DFT results

Crystal; Symmetry; Case; expt.; Functional; Energy of formation [eV per atom]
bcc Nd; -; NSP calculation; -; PBE; 0.13
Ga1 Pt3; Cmcm; -; Ga1 Pt3 (Pm-3m): formation enthalpy -165 kJ/mol (powder, direct synthesis calorimetry at 1373 K); r2SCAN; -0.39
Pd1 Sn1 Th1; Pnma; NSP calculation; -; r2SCAN; -0.86
LiZnAlF6; P-31c; -; -; r2SCAN; -3.30
inverse perovskite Sc3InN; -; -; -; PBE; -1.12
ZrTiB4; P6/mmm; -; -; r2SCAN; -1.07
LiCu3I4; P-43m; -; -; r2SCAN+rVV10; -0.45
H1 Li1 O1; Imm2; -; H1 Li1 O1 (P4/nmm): formation enthalpy -487.23 kJ/mol (298 K); r2SCAN+rVV10; -1.56
C2 Fe1 Mn1 O6; P2/c; -; -; r2SCAN; -1.59
Ti8FeRh3; P4/mmm; -; -; r2SCAN; -0.52
Be2 F5 Na1; P321; -; -; r2SCAN+rVV10; -3.36
Ca2 Cd1 Sb2; Pnma; -; -; PBE; -0.81
Cs2AgP; Cmcm; -; -; HSE06; -0.33
F2 Fe1 O4 Rb2 S1; P2_1; -; -; r2SCAN+U; -2.21
Ga3 P1 Se3; Pc; -; -; r2SCAN+rVV10; -0.64
Ag2 As4 Ba1; I4/mmm; -; -; r2SCAN+rVV10; -0.27
Al1 Cl6 Fr3; Pbcm; -; -; r2SCAN+rVV10; -2.17
Cr1 In1 Mn1 Ru1; F-43m; -; -; r2SCAN; -0.07
Pt1 Te2 Zn1; P4_2/mmc; -; -; r2SCAN+rVV10; -0.31
Be1 O3 Si1; Aem2; -; -; r2SCAN; -2.99
Be1 Co1 Si1; P4/nmm; NSP calculation; -; r2SCAN; -0.20
Br3 Na1; C2/m; -; -; r2SCAN; -0.88
Ca1 Pb1 Zn1; P6_3mc; -; -; r2SCAN; -0.49
BaZn2GeAs; I4mm; -; -; r2SCAN+rVV10; -0.56